At the PBEsol level, trigonal GeSi$_4$C (P3m1) shows a density of states within about 0.4 eV of the Fermi level of 0.136 states/eV per atom.

At the PBE+D3(BJ) level, Ga2Al2AsSb3 (Pm) (remark: doubtful: it includes the strain energy of another functional's geometry) shows a formation energy of -0.15 eV per atom.

At the r2SCAN level, monoclinic InGaPAs (Cm) shows a volume of 24.2 Å³ per atom.

According to r2SCAN, tetragonal SnWO$_4$ (tin(II) tungstate) (I4$_1$md) has a volume of 12.0 Å³ per atom. Experiment gives SnWO4 (Pnna) a volume of 13.65 Å³/atom (diffraction).